We ran r2SCAN meta-GGA on Cd4SnGeO8 in #12 (+1.5% biaxial strain in the (010) plane, other dimensions held) (remark: without LO-TO splitting) and found that its highest optical phonon frequency at Γ is 613 cm-1.

We ran TM on LaSc2InN in #123 and found that its V/N is 20.9 A^3/atom.

When CdHgZn2S4 in Cm (-1.5% uniaxial strain along [010]) is calculated with r2SCAN meta-GGA (remark: without LO-TO splitting), the highest optical phonon frequency at Γ is 319 cm-1.

We ran DFT (PBEsol) on Ti3InSi2 in #123 and found that its formation energy is -0.48 eV atom⁻¹.

When hcp Co in P63/mmc is calculated with MACE-MPA-0 (machine-learned potential), the V/N is 10.9 A^3/atom. As measured, Co (P63/mmc) has a volume of 11.08 Å³/atom (diffraction).

We ran DFT (PBEsol) on In3Al2AsSb4 in #160 (at 1.5 GPa) and found that its lowest optical phonon frequency at Γ (imaginary shown as negative) is 25.25 cm-1.

We ran DD-RSH-CAM on BiSbSe3 in #11 and found that its calculated minimum direct energy gap is 0.998 eV.

When Ta2NbTiN4 in #25 is calculated with DFT (PBEsol) (remark: without LO-TO splitting), the highest optical phonon frequency at Γ is 637 cm-1.

We ran r2SCAN meta-GGA on FeTaF6 in #225 (+2% uniaxial strain along [001]) and found that its V/N is 16.4 A^3/atom.

When ZrNbSi in #46 is calculated with HSE06 hybrid DFT, the density of electronic states g(E) within roughly 0.2 eV on either side of the Fermi level is 0.498 states/eV per atom.

We ran DFT (PBEsol) on SrScPt2Zn in #119 and found that its resistivity–mean free path product in the basal plane is 21.58 10⁻¹⁶ Ω m², its (ρλ)_c is 15.41 10⁻¹⁶ Ω m², its Poisson's ratio (Hill) is 0.359, its longitudinal sound velocity v_l (polycrystalline) is 3.752 km s⁻¹, its speed of sound (shear waves, polycrystal) is 1.759 km s⁻¹ and its θ_D from elastic constants is 214.9 K.

We ran PET-MAD-S 1.6+D3(BJ) (machine-learned potential) on Bi3AsSe3Te3 in #160 (on the lattice of Bi3SbSe3Te3) and found that its lowest optical phonon frequency at Γ (imaginary shown as negative) is 14.11 cm-1.

When ScTiFe4 in #216 is calculated with MS1 (remark: doubtful), the V/N is 13.6 A^3/atom.

When Hf2TiZr6Ag3 in #65 (-1.5% biaxial strain in the (001) plane) is calculated with SevenNet-l3i5 (machine-learned potential), the lowest optical phonon frequency at Γ (imaginary shown as negative) is 73.38 cm-1.

When Ta4AsP7 in #1 is calculated with HSE06 hybrid DFT, the mixing energy relative to TaP2 and TaAs2 in the C2/m structure is 6.979 meV atom⁻¹.

When Pb7Si in #160 is calculated with DFT-LDA, the V/N is 34.7 A^3/atom.